Within DFT-r2SCAN, Cu2WSe5 [C2/m] is found to have a ρ of 5.862 g/cc, a mean nearest-neighbor separation of 2.350 Å, a length of lattice vector a of 12.18 Å, a lattice parameter b of 7.581 Å, a c-axis lattice parameter of 10.25 Å and a lattice angle β of the conventional cell of 122.3 deg. ZnCdNbN3 [Cm] was studied in SevenNet-0+D3(BJ) (machine-learned potential), where its Hill shear modulus equals 36.02 GPa, its E_Hill equals 98.55 GPa, its Hill-averaged Poisson ratio equals 0.368, its longitudinal sound velocity vl (polycrystalline) equals 5.294 km/s, its transverse acoustic velocity vT in polycrystalline form equals 2.421 km/s and its elastic-constant Debye temperature TD equals 336.4 K. BaZnPbGa2 [Imm2] was studied in r2SCAN+SOC, where its computed energy band gap equals 0.00 eV. Within HSE06+D3(BJ), Ti2Sn3S4Se6 [P3m1] is found to have a computed energy band gap of 0.50 eV. ScNiGa5 [P4/mmm] was studied in DFT-r2SCAN, where its mean atomic volume equals 16.0 Å³/atom. SnWO5 [C2] (+3% uniaxial strain along [010], other dimensions held) was studied in DFT (LDA), where its computed minimum direct band gap equals 2.389 eV. Li6UO6 [R-3m] (+1% biaxial strain in the (0001) plane) was studied in PBEsol+U+SOC, where its mean atomic volume equals 11.6 Å³/atom. Measurements on unstrained Li6UO6 (R-3m) find a volume of 11.35 Å³/atom (diffraction). MoIrCo6 [P4/mmm] was studied in DFT-PBEsol, where its DOS within ~0.2 eV of EF equals 1.359 states/eV per atom, its spin polarization ratio near the Fermi energy equals 5.76 %, its maximum local spin moment equals 1.069 μ_B and its orbital moment of the most magnetic element equals 0.043 μ_B.